First-principles data

Task: estimate the EAM (force field) result for hexagonal close-packed rhenium (under an applied pressure of 6 GPa).
Answer: average volume per atom 14.5 A^3/atom
In experiments on Re (P63/mmc) at ambient pressure, the volume is 14.71 Å³/atom (diffraction).

Q: What does PBEsol give for AlGa2P3 (I-4m2)?
A: The average volume per atom is 20.2 A^3/atom.

Q: What does PET-MAD-S 1.6 (machine-learned potential) give for B2 PtSc (Pm-3m)?
A: The average volume per atom is 17.7 A^3/atom.
Measurements on it find a volume of 17.45 Å³/atom (diffraction).

Task: estimate the SCAN result for aluminium antimonide (F-43m).
Answer: average volume per atom 29.4 A^3/atom
As measured, it has a volume of 28.86 Å³/atom (diffraction).

Task: estimate the r2SCAN+D3(BJ) result for NaCl-type strontium monoselenide.
Answer: average volume per atom 30.4 A^3/atom
In the lab, it shows a volume of 30.23 Å³/atom (diffraction).

Q: What does PBEsol give for cubic barium difluoride (uniaxial strain ∥ [110]: -1.5%)?
A: The average volume per atom is 19.4 A^3/atom.
Experiment gives unstrained BaF2 (Fm-3m) a volume of 19.86 Å³/atom (diffraction).

Q: What does PBEsol give for zirconium nickel stannide half-Heusler?
A: The average volume per atom is 18.6 A^3/atom.
Experiment gives it a volume of 19.04 Å³/atom (diffraction).

Task: estimate the r2SCAN+SOC result for CaCd2 (P6/mmm).
Answer: average volume per atom 25.8 A^3/atom

Q: What does PBE+rVV10L give for AlGa2N3 (P-3m1)?
A: The average volume per atom is 9.2 A^3/atom.

Q: What does PET-OMAD-S (machine-learned potential) give for B8N7P (P3m1)?
A: The average volume per atom is 6.6 A^3/atom.

Task: estimate the r2SCAN result for δ-TiH2 (Fm-3m).
Answer: average volume per atom 7.1 A^3/atom
Experimentally, it has a volume of 7.42 Å³/atom (diffraction).

Task: estimate the LDA result for B2 ScAg (Pm-3m).
Answer: average volume per atom 18.6 A^3/atom
Experimentally, it has a volume of 19.86 Å³/atom (diffraction).

Q: What does PBEsol give for Al2IrLi (Fm-3m)?
A: The average volume per atom is 13.5 A^3/atom.
In experiments on it, the volume is 13.54 Å³/atom (diffraction).

Task: estimate the r2SCAN result for Cu (Fm-3m) (+1.6% biaxial strain in the (001) plane).
Answer: average volume per atom 11.5 A^3/atom
When unstrained Cu (Fm-3m) is measured, the volume is 11.81 Å³/atom (diffraction).

Q: What does PBE give for cubic aluminum monophosphide?
A: The average volume per atom is 20.9 A^3/atom.

Task: estimate the PBEsol result for AgMo (Pmma).
Answer: average volume per atom 15.8 A^3/atom

Q: What does PBE give for L12 ScAl3 (Pm-3m)?
A: The average volume per atom is 17.3 A^3/atom.

Task: estimate the PBEsol result for RbS2Y (R-3m).
Answer: average volume per atom 26.4 A^3/atom
Measurements on it find a volume of 26.95 Å³/atom (302 K, diffraction).

Q: What does PET-OMat-S (machine-learned potential) give for inverse perovskite barium lithium fluoride (under an applied pressure of 6 GPa)?
A: The average volume per atom is 12.3 A^3/atom.

Q: What does LDA give for elemental barium (Im-3m)?
A: The average volume per atom is 53.8 A^3/atom.
In the lab, Ba (Im-3m) shows a volume of 62.50 Å³/atom (5 K, diffraction).

Task: estimate the PBE result for strontium (Fm-3m).
Answer: average volume per atom 54.7 A^3/atom
In experiments on Sr (Fm-3m), the volume is 56.32 Å³/atom (diffraction).

Q: What does r2SCAN give for F2Hf (I4/mmm)?
A: The average volume per atom is 12.1 A^3/atom.

Task: estimate the PET-MAD-S 1.6 (machine-learned potential) result for CaF6Sn (Fm-3m).
Answer: average volume per atom 18.7 A^3/atom

Q: What does PBEsol give for osmium(IV) oxide (P42/mnm) (-1.5% (110) biaxial strain)?
A: The average volume per atom is 10.3 A^3/atom.
Experimentally, unstrained OsO2 (P42/mnm) has a volume of 10.75 Å³/atom (diffraction).